Simulation summary

At the r2SCAN+rVV10 level, monoclinic AlB3N4 (space group C2/m) (biaxially strained by +1% in the (001) plane, cell otherwise fixed) shows a calculated min. direct gap of 3.117 eV.
At the PBEsol level, vacancy-ordered double perovskite Cs2TeCl6 (space group Fm-3m) (+2% biaxial strain in the (001) plane, other dimensions held) shows a calculated min. direct gap of 2.831 eV.
At the GW (G0W0 from PBE) level, cubic perovskite PbSnO3 (space group Pm-3m) shows a calculated min. direct gap of 3.704 eV. Experimentally, PbSnO3 (Fd-3m) has a band gap of 2.8 eV (powder, UV-vis diffuse reflectance).
According to r²SCAN, Zn4TeSSe2 (space group P3m1) (+2% biaxial strain in the (0001) plane) has a calculated min. direct gap of 0.931 eV.
According to vdW-DF-cx, GeSi3O8 (space group Fmm2) has a calculated min. direct gap of 5.141 eV.
At the PBE level, rhombohedral Pb2HgB2O6 (space group R-3m) shows a calculated min. direct gap of 1.450 eV.
According to HSEsol, InGaZnO4 (space group R3m) (-1% biaxial strain in the (0001) plane) has a calculated min. direct gap of 2.894 eV. When unstrained InGaZnO4 (R-3m) is measured, the band gap is 3.27 eV (powder, optical gap).
At the HSE06 level, monoclinic ZrCl4 (space group P2/c) shows a calculated min. direct gap of 4.889 eV.
According to HSE06@PBE, hexagonal Y2SSe2 (space group P-6m2) has a calculated min. direct gap of 2.630 eV.
According to r2SCAN+D3(BJ)-ATM, orthorhombic SnSiO4 (space group Cmmm) has a calculated min. direct gap of 3.085 eV.
According to r²SCAN, cubic BP has a calculated min. direct gap of 3.646 eV. As measured, BP (F-43m) has a smallest direct gap of 4.25 eV (film, photo- and electroreflectance).
At the HSE06@PBE level, monoclinic GaAlAs2 (space group Cm) (+1.6% equibiaxial strain in (100)) shows a calculated min. direct gap of 1.435 eV.